DFT results

Formula  Symmetry  Theory  Volume [Å³ per atom]  expt.
L12 MnPt3  Pm-3m  WC  14.7  volume = 14.80 Å³/atom (diffraction)